Simulation summary

[r2SCAN+D3(BJ)] Pb3Si3N8 (C2), S replacing N (S_N) (site 1 of 4), 6.25% S (remark: doubtful): DOS near E_F (about ±0.4 eV) = 0.112 states/eV per atom
[r²SCAN] AlScLu5LaO12 (Cm): calculated density = 8.006 g/cm^3, mean nearest-neighbour (NN) spacing = 2.038 Å, a = 11.16 Å, unit cell dimension b = 8.748 Å, c = 5.431 Å, β (conventional cell) = 90.15 °
[GGA-PBEsol] PtZrSi2(010) surface (Pmn21), 11.5 Å film: mean nearest-neighbour (NN) spacing = 2.510 Å, slab thickness d between the centres of the outermost atoms = 10.21 Å, smallest interatomic separation = 2.374 Å
[r²SCAN] PtTi2Ba4O10 (Cmce), K replacing Ba (K_Ba) (9-fold site), 1 in 8 (remark: doubtful): M_tot per cell = 1 Bohr magnetons
[r²SCAN] ZnMgO2(11-20) surface (P3m1), 9.8 Å film: theoretical band gap E_g = 2.60 eV [lab value: ZnMgO2 (alloy, P63mc): band gap = 4.5 eV (film)]
[rev-vdW-DF2] VMoTe4 (P-6m2), neutral vacant Mo site (Va_Mo), 24-atom cell: DOS near E_F (about ±0.4 eV) = 0.662 states/eV per atom, spin polarization near the Fermi level = -6.99 %, M_tot per cell = 3.367 Bohr magnetons, maximum spin magnetic moment on a single atom = 0.841 Bohr magnetons
[r²SCAN] Ti4CN (Cmmm): theoretical band gap E_g = 0.00 eV
[revPBE] Bi3Au2Ag2K8Sb (Cm) (remark: doubtful: it includes the strain energy of another functional's geometry): K4AgAuSb2–K4AgAuBi2 mixing energy (C2/m endmembers as reference) = 0.680 meV atom⁻¹
[LDA] AlGaN2(11-20) surface (P3m1), 9.4 Å film: E_vac − E_VBM = 6.12 eV
[GGA-PBEsol] 4H-ZnS (P63mc), In replacing Zn (In_Zn) (site 1 of 2), 25% In: theoretical energy separation between the highest filled and lowest empty states = 0.000 eV
[PET-OMAD-S (machine-learned potential)] RuRe (R-3m): atomic volume = 14.0 Å3/atom
[GGA-PBEsol] ε-HfH2 (I4/mmm) (remark: doubtful): Fermi velocity averaged over the Fermi surface = 4.997 10⁵ m/s
[PET-OMat-S (machine-learned potential)] In8Se4Te3S, isolated sheet: formation energy = -0.45 eV/atom
[r2SCAN+rVV10] B19′ TiNi(010) surface, 6.0 Å film (remark: doubtful: it includes the strain energy of another functional's geometry): γ_surf = 2.66 J/m2
[r²SCAN] stishovite (SiO2) (P42/mnm), (110) surface, 11.9 Å film: γ_surf = 1.41 J/m2 [lab value: SiO2 (amorphous): mean surface energy = 0.259 J/m² (296 K, surface enthalpy, dried precipitated silica gel, heat of solution calorimetry)]
[GGA-PBE] Al3P2As (Imm2), (010) surface, 5.9 Å film: γ_surf = 0.93 J/m2
[r²SCAN] RuPtAl2 (Fm-3m), Au substituting for Pt, 1 in 8: a = 6.022 Å, mean distance between the dopant and its 8 nearest neighbours = 2.643 Å, volumetric strain based on volume per atom = 0.752 %
[GGA-PBE] Y5Sc3In4N12 (I-4m2): harmonic average of the effective mass of holes over crystal directions = 0.309 m_e
[PET-OMat-S (machine-learned potential)] HgLi2I4 (P-42m): atomic volume = 38.5 Å3/atom
[GGA-PBEsol] NbHfS4 (P2/m) (remark: doubtful: it includes the strain energy of another functional's geometry): formation energy = -1.32 eV/atom
[r²SCAN] CuAuTi2 (P4mm), Zr replacing Ti (Zr_Ti) (next to 2 Au, 4 Cu and 8 Ti), 25% Zr: DOS near E_F (about ±0.4 eV) = 0.548 states/eV per atom
[BLYP] HfSeTe, S replacing Se (S_Se) in a sheet, 1 in 12 (remark: doubtful: it includes the strain energy of another functional's geometry): energy of substitution = -0.37 eV
[GGA-PBE] NbMnGe4, (100) film, about 8 Å thick ({001} on the underlying tetragonal axes): theoretical band gap E_g = 0.00 eV
[PBE+D3(BJ)] rock-salt LuN: formation energy = -2.07 eV/atom [lab value: formation enthalpy = -72.2 kcal/mol (NaCl type)]